Simulation summary

[AM05] La3In (P63/mmc): density of states N(E) averaged over approximately EF ± 0.2 eV = 1.324 states/eV per atom
[rSCAN] RePt₉ (No. 187): density of states N(E) averaged over approximately EF ± 0.2 eV = 1.373 states/eV per atom
[DFT-r2SCAN] Ti₃IrSi₄ (No. 6): density of states N(E) averaged over approximately EF ± 0.2 eV = 0.482 states/eV per atom
[DFT-r2SCAN] YReSi (No. 129), cell parameters taken from YMnSi: density of states N(E) averaged over approximately EF ± 0.2 eV = 0.738 states/eV per atom
[DFT (LDA)] ordered VS₀.₅Se₁.₅ (No. 156), (0001) in-plane biaxial strain of +2%, no out-of-plane cell relaxation: density of states N(E) averaged over approximately EF ± 0.2 eV = 0.659 states/eV per atom, spin polarization P close to the Fermi level = -25.83 %, largest on-site spin moment = 0.787 Bohr magnetons, strain-induced change in total energy = 7.804 meV/atom, mean in-plane stress (negative in compression) = 3.793 GPa
[DFT-r2SCAN] theta-CuGa2 (P4/mmm), -2.25% biaxial strain in the (001) plane, other dimensions held: density of states N(E) averaged over approximately EF ± 0.2 eV = 0.229 states/eV per atom, ⟨vF⟩ = 11.45 10⁵ m/s, strain-induced change in total energy = 11.02 meV/atom, mean in-plane stress (negative in compression) = -5.336 GPa
[LAK] MnLi₂Sn (No. 225): density of states N(E) averaged over approximately EF ± 0.2 eV = 0.323 states/eV per atom, ⟨vF⟩ = 6.656 10⁵ m/s, spin polarization P close to the Fermi level = -20.53 %, largest on-site spin moment = 4.354 Bohr magnetons
[DFT-r2SCAN] C54 TiGe₂: density of states N(E) averaged over approximately EF ± 0.2 eV = 0.327 states/eV per atom
[DFT-PBEsol] β-Co: density of states N(E) averaged over approximately EF ± 0.2 eV = 1.138 states/eV per atom, ⟨vF⟩ = 3.768 10⁵ m/s, spin polarization P close to the Fermi level = -74.09 %, Voigt–Reuss–Hill shear modulus = 114.6 GPa, VRH-averaged elastic modulus E = 296.8 GPa, C11 = 331.4 GPa [experimental value: Young's modulus 199.7 GPa (β (fcc), 298 K), C11 225 GPa (298 K); Co (P63/mmc): shear modulus 75 GPa]
[BLYP] CrPbO₄ (No. 65): density of states N(E) averaged over approximately EF ± 0.2 eV = 0.386 states/eV per atom, spin polarization P close to the Fermi level = 95.44 %, largest on-site spin moment = 1.921 Bohr magnetons
[DFT-PBE] Ga3NPAs (P3m1): density of states N(E) averaged over approximately EF ± 0.2 eV = 0.089 states/eV per atom
[SCAN] LaCu₂ (No. 191): density of states N(E) averaged over approximately EF ± 0.2 eV = 0.587 states/eV per atom, ⟨vF⟩ = 5.703 10⁵ m/s